When unstrained SiP (Cmc21) is measured, the band gap is 1.71 eV. According to sX-LDA, SiP (silicon phosphide) [R-3m, no. 166] ((0001) in-plane biaxial strain of +1%) has a calculated band gap of 0.57 eV.
According to HSE06, BaAgAsO4 [Cmcm] has a calculated band gap of 3.23 eV.
According to HSE06, PbSiO3 [Pm-3m] has a calculated band gap of 2.84 eV.
Experiment gives unstrained HgO (Pnma) a band gap of 2.2 eV. According to TASK, hexagonal mercuric oxide (+4.5% biaxial strain parallel to (11-20), zero out-of-plane strain) has a calculated band gap of 2.21 eV.
According to HSE06, CoAgCuBr4 [I-4, no. 82] (uniaxial strain ∥ [110]: -1.5%) has a calculated band gap of 3.06 eV.
According to r²SCAN, Sc2MgN [R-3m, no. 166] has a calculated band gap of 0.00 eV.
At the PBEsol level, AgW2 [Fmmm, no. 69] shows a calculated band gap of 0.00 eV.
At the HSE06 level, BaKAs [F-43m, no. 216] shows a calculated band gap of 1.56 eV.
At the HLE16 level, Ge4S2SeTe [Cm] (at 1.5 GPa) shows a calculated band gap of 0.59 eV.
At the HLE17 level, MgCd2HgS4 [I-42m] shows a calculated band gap of 2.14 eV.
According to PBEsol, GdKTe2 [R-3m, no. 166] (uniaxial ε_[0001] = +1.6%, ε⊥ = 0) has a calculated band gap of 0.69 eV.
At the LAK level, TiFeCoSi [F-43m] shows a calculated band gap of 0.00 eV.
At the HSE06 level, VGaLi2O4 [I-4, no. 82] shows a calculated band gap of 3.05 eV.
Experimentally, Ca2CuO3 (Immm) has a band gap of 1.7 eV (electron spectroscopy). According to HSE06, Ca2CuO3 (dicalcium cuprate) [Immm, no. 71] has a calculated band gap of 0.00 eV.
According to HSE06, Zn2GaGe [R3m, no. 160] has a calculated band gap of 0.00 eV.
According to HSE06, AlIn4As4Sb [R3m, no. 160] (strained +2.25% in shear between [1-100] and [11-20]) has a calculated band gap of 0.44 eV.